CdSnO2 (P4mm) was studied in PBE+D3(BJ), where its ΔHf equals -1.01 eV per atom.

Within DFT (PBE), Ta2Nb2WSi5 (R-3m) is found to have an average DOS within approximately ±0.2 eV of the Fermi level of 0.640 states/eV per atom.

Within DFT (PBEsol), CaMg14Nb (P-6m2) (+0.8% biaxial strain in the (0001) plane) is found to have an atomic volume of 23.0 Å3/atom.

Within WC, ordered Si0.5Sn0.5 (Pmma) (remark: doubtful: the k-mesh, or the interpolation on it, may be too coarse) is found to have a lowest zone-center optical phonon frequency (negative if imaginary) of -30.78 1/cm.

Pb2SrCaTi4O12 (I4/mmm) was studied in SevenNet-0 (machine-learned potential), where its atomic volume equals 12.3 Å3/atom.

Experiment gives VPt3 (Pm-3m) a volume of 14.59 Å³/atom (diffraction). Within DFT (PBE), VPt3 (Pm-3m) is found to have an atomic volume of 15.0 Å3/atom.

Within rigid-ion Morse (force field), titanium orthosilicate (TiSiO4) (P-6m2) (+1% uniaxial strain along [11-20], other dimensions held) is found to have a total energy per atom referenced to zero strain of 0.987 meV per atom and an axial stress under uniaxial loading (tensile positive) of 1.571 GPa.

Within DFT (r2SCAN), Ru2PtNiGe4 (Pm) (remark: doubtful: it includes the strain energy of another functional's geometry) is found to have a ΔHf of -0.35 eV per atom.

LuGaAl2O6 (Cm) was studied in DFT (PBEsol) (remark: doubtful), where its ΔHf equals -2.72 eV per atom.

mercury indium selenide (HgIn2Se4) (Aem2) was studied in DFT (PBEsol) (remark: doubtful: the gap is so narrow that the bands may be inverted), where its hole conductivity effective mass (directional harmonic mean) equals 0.557 m₀.

Y3GeN3O2 (Fmm2) was studied in revTPSS, where its hole conductivity effective mass (directional harmonic mean) equals 0.943 m₀.

Within revPBE, Ta2MoCo9 (R3m) (+0.8% biaxial strain in the (0001) plane) is found to have a computed band gap Eg of 0.00 eV.

Hf3Zr2O10 (I4/mmm) (+3% biaxial strain in the (001) plane) was studied in DFT (r2SCAN), where its lattice strain perpendicular to the (001) planes equals -0.958 %.

Cd5HgTe6 (P3m1) was studied in PET-OMat-S (machine-learned potential), where its K0 equals 34 GPa.

Within r2SCAN+rVV10, lanthanum lutetium oxide (LaLuO3) (P3m1) is found to have an atomic volume of 14.3 Å3/atom.

NiCrO4 (Cmcm) was studied in DFT (PBE), where its max. atomic spin moment ms equals 1.505 μB.

An isolated sheet of BiSbTe3 (+6% biaxial strain in its plane) was studied in DFT (LDA), where its ionization potential (IP) equals 5.63 eV.

Within SevenNet-l3i5 (machine-learned potential), NiZn2O3 (Cm) (remark: not the ground state) is found to have a ΘD (elastic) of 242.6 K.

Within DFT (PBEsol), ordered InAs0.5Sb0.5 (C222) (-1.5% uniaxial strain along [100]) is found to have an average DOS within approximately ±0.2 eV of the Fermi level of 0.398 states/eV per atom, a total energy per atom referenced to zero strain of 1.168 meV per atom and an axial stress under uniaxial loading (tensile positive) of -1.030 GPa.

Within DFT (PBE), TiMo2CrB4 (Amm2) (+2% biaxial strain in the (100) plane) is found to have a net magnetic moment μ of 0.09 Bohr magnetons per atom.

indium vanadate (InVO4) (I4_1/a) (on the lattice of YVO4) was studied in PBE+U, where its hole conductivity effective mass (directional harmonic mean) equals 1.963 m₀.

Measurements on VO2 (P21/c) find a formation enthalpy of -713 kJ/mol (298 K). Within MS2, vanadium dioxide (VO2) (I4/mmm) (remark: doubtful: it includes the strain energy of another functional's geometry) is found to have a ΔHf of -2.55 eV per atom.

Within PET-OMAD-S (machine-learned potential), Nb2CN (P4/nmm) is found to have an atomic volume of 10.8 Å3/atom.

Within SCAN, Ti3Ta5C4 (P3m1) is found to have an average DOS within approximately ±0.4 eV of the Fermi level of 0.605 states/eV per atom.

HfZrTi2O8 (Pmm2) (+3.6% uniaxial strain along [001]) was studied in DFT (PBEsol), where its maximum distance from O to its first-shell neighbors equals 2.216 Å and its mean strain normal to the load axis equals -1.121 %.

Within PBE+D3(BJ), AlVO2Se2 (P-6m2) (at 2 GPa) is found to have a volumetric strain of -3.035 %.

Within DFT (PBEsol), CdI2-type palladium ditelluride is found to have an average DOS within approximately ±0.2 eV of the Fermi level of 0.463 states/eV per atom and an average electron speed at the Fermi level of 7.116 10⁵ m/s.

In experiments on unstrained CuAlO2 (R-3m), a = 2.863, c = 16.979 Å (diffraction). In experiments on unstrained CuAlO2 (rhombohedral, R-3m), the density is 5.104 g/cm³ (X-ray). Within DFT (PBEsol), 3R-copper aluminum oxide (+1.6% biaxial strain in the (0001) plane) is found to have an a-axis length of 2.896 Å, a cell length c of 16.84 Å, a theoretical density of 4.989 g/cm³, a mean distance to the closest neighbouring atom of 1.871 Å, a shortest Al nearest-neighbour distance of 1.925 Å and a maximum distance from Al to its first-shell neighbors of 1.925 Å.

HfMoN2 (P-3m1) was studied in DFT (PBEsol), where its lowest zone-center optical phonon frequency (negative if imaginary) equals 156.8 1/cm.

YAlN2 (P-6m2) was studied in DFT (PBEsol), where its atomic volume equals 13.8 Å3/atom.

In the lab, GaP (P63mc) shows a band gap of 2.19 eV (nanostructure, film, 10 K, photoluminescence excitation). hexagonal gallium phosphide (+3.6% shear strain between [0001] and [11-20]) was studied in PBE0, where its computed Eg (direct) equals 2.840 eV.

Within DFT (r2SCAN), RuNiAl2 (P4/mmm) (-1.5% uniaxial strain along [100], other dimensions held) is found to have an average DOS within approximately ±0.2 eV of the Fermi level of 0.330 states/eV per atom and an average electron speed at the Fermi level of 5.578 10⁵ m/s.